K4BeP2 (R-3m)
functional: r2SCAN+rVV10
formation energy: -0.51 eV/atom

Sr₂PtZn₃ (Cm), (312̄) surface plane
functional: DFT (r2SCAN)
surface energy: 0.71 J/m2

rock-salt CaO (Fm-3m)
functional: r2SCAN+U
volume: 13.8 Å³/atom
lab value: volume 13.94 Å³/atom (298 K, diffraction)

VNi₅Cu₂ (I4/mmm), (116) surface plane, spin polarisation off
functional: DFT (r2SCAN)
work function: 4.83 eV

CdGa₄O₇ (C2/c)
functional: hybrid DFT (HSE06)
formation energy: -1.83 eV/atom

Ni₅Se₈ (F4̄3m)
functional: Meep, on r2SCAN+rVV10
wire-grid extinction ratio at 193 nm: 21.7 dB
wire-grid transmittance at 193 nm: 29 %

La₂Pd₂O₅ (P4₂/m)
functional: DFT (r2SCAN)
volume: 14.1 Å³/atom
lab value: volume 14.05 Å³/atom (diffraction)

Na₂ZnGeO₄ (Pc)
functional: hybrid DFT (HSE06)
theoretical least direct gap: 4.62 eV
theoretical band gap with spin-orbit coupling: 4.56 eV

ScNi4P2 (P42/mnm)
functional: DFT (r2SCAN)
bulk modulus: 194 GPa

Ag2ZnSnS4 (I-42m), temperature: 300
functional: hybrid DFT (HSE06)
lattice thermal conductivity in its best direction at 300 K by the Boltzmann equation in HSE06: 2.30 W/(m K)
mean lattice thermal conductivity with one isotope of each element at 300 K by the Boltzmann equation in HSE06: 2.11 W/(m K)
share of the heat-carrying phonons' scattering that is by four-phonon collisions at 300 K by the Boltzmann equation in HSE06: 29.1 %
free path beyond which half of the heat is carried at 300 K by the Boltzmann equation in HSE06: 25.2 nm
lattice thermal conductivity along a at 300 K by the Boltzmann equation in HSE06: 2.30 W/(m K)
lattice thermal conductivity along b at 300 K by the Boltzmann equation in HSE06: 2.30 W/(m K)

Sb2TeS2 (C2/m)
functional: AMSET without the carriers' screening of phonons (r2SCAN's bands fitted to HSE06's, with spin-orbit coupling)
rate at which polar phonons scatter electrons in the pure crystal at 600 K: 202.7 per ps
peak power factor with electrons at 600 K by AMSET along the best axis: 11.6 μW/(cm K²)

ZnInGaTe4 (I-4)
functional: Meep, on r2SCAN with the gap of HSE06
wire-grid extinction ratio at 193 nm: 20.6 dB
wire-grid transmittance at 193 nm: 31 %

Cd2TeS (R3m)
functional: HSE06+D3
theoretical band gap: 0.92 eV

CaV₂O₆ (C2/m)
functional: r2SCAN+U, of the electrons alone, at long wavelengths
birefringence: 0.234
refractive index: 1.931

zincblende MgTe
functional: DFT (r2SCAN)
electrons' distance to the next band at their edge: 2.93 eV
holes' least distance to the next band, among the states near their edge: 0.00 eV
hole mass in the lightest direction: 0.98 mₑ
hole mass in the heaviest direction: 0.98 mₑ
distance from the holes' edge to the other spin's: 0.00 eV
holes' distance to the next band at their edge: 0.00 eV

HfZr₄N (C2/c)
functional: DFT (r2SCAN)
magnetic moment: 0.00 μB/atom

CsPd₂O₃ (R3̄m), start: r²SCAN
functional: G0W0@r2SCAN
least direct gap by G0W0 from r2SCAN: 2.04 eV
excess of the least direct gap over the band gap by G0W0 from r2SCAN: 0.20 eV

LiLu₂Te₃ (Immm)
functional: r2SCAN+rVV10, from the Fermi surface
mean plasma frequency: 3.50 eV

fcc Ir (Fm-3m), spin-orbit: if heavy
functional: Ziman's formula (on r2SCAN's electron-phonon coupling, with PBEsol's spin-orbit correction)
rise of the phonon-limited resistivity with temperature at 300 K in r2SCAN, with any correction for spin-orbit coupling: 0.361 % per K

BaCaTe₄ (P4/nbm)
functional: DFT (r2SCAN)
volume: 35.4 Å³/atom

TaCo₃Ga₂ (P3̄m1), (0001) surface plane
functional: DFT (r2SCAN)
surface energy: 1.98 J/m2

Ruddlesden-Popper Ba₂ZrO₄ (I4/mmm)
functional: an optimally tuned hybrid (PBE-based, with a spin-orbit correction)
theoretical excess of the least direct gap over the band gap, by the optimally tuned hybrid: 0.16 eV

Ag3SbTe3 (R-3), temperature: 300, carriers: holes, doping: 19
functional: AMSET in r2SCAN with spin-orbit coupling
mobility of holes at 300 K by AMSET: 68 cm²/(V s)
Seebeck coefficient with 10¹⁹ holes per cm³ at 300 K by AMSET: 326 μV/K

12R-Ba₄CeMn₃O₁₂
functional: Boltzmann equation in r2SCAN+U
share of the lattice thermal conductivity that is tunnelling between modes in r2SCAN+U at 300 K: 12.06 %
mean width of the phonons, as a share of their frequency, in r2SCAN+U at 300 K: 1.9 %